crystal; space group; system; theory; result; experiment
AgAlGeSe4; I-4, no. 82; -; r2SCAN+rVV10; magnetic moment per atom 0.0 μB per atom; -
La5Si2Bi2; Cmce; -; r2SCAN+rVV10; bulk modulus 57 GPa; -
K2SrTa2O7; I4/mmm; -; HSE06; "calculated lowest direct bandgap 4.10 eV; calculated band gap with SOC 3.61 eV"; band gap 3.8 eV (powder, diffuse reflectance)
Zr2Ta3Ge4; P21/c, no. 14; neutral Ta-site vacancy, Ta-rich regime; r2SCAN; defect formation enthalpy ΔHf 0.9 eV; -
MnAu3(IO3)6; P-1, no. 2; -; r2SCAN; cell volume per atom 16 Å3/atom; -
BiAlO3; Pcca, no. 54; -; HSE06; cell volume per atom 13 Å3/atom; -
Ga4TeSe3; Cm, no. 8; -; r2SCAN; E_f -0.6 eV/atom; -
Cd5TeS4; I-4m2, no. 119; -; the study of doping limits (r2SCAN+rVV10, against HSE06's band edges); "depth of the n-type pinning level below the bottom of the conduction band -0.50 eV; Fermi-level limit for hole doping, measured upward from the top of the valence band -0.23 eV"; -
Mg4ThTi5O16; Cm, no. 8; -; r2SCANh; "calculated lowest direct bandgap 3.34 eV; calculated band gap with SOC 3.01 eV; crystallographic density Dx 4.59 g/cc; signed distance to the hull of all other phases (positive above) 188 meV/atom"; -
Ag2MgBr4; I-42m, no. 121; -; G0W0 with spin-orbit coupling; calculated E_gap 4.2 eV; -
YNiGa(101); Pnma, no. 62; non-spin-polarized; r2SCAN; WF 3.0 eV; -
Cr3Pd13(111); Amm2, no. 38; -; r2SCAN; adsorption energy of the undissociated H2S molecule with the r²SCAN meta-GGA -0.77 eV; -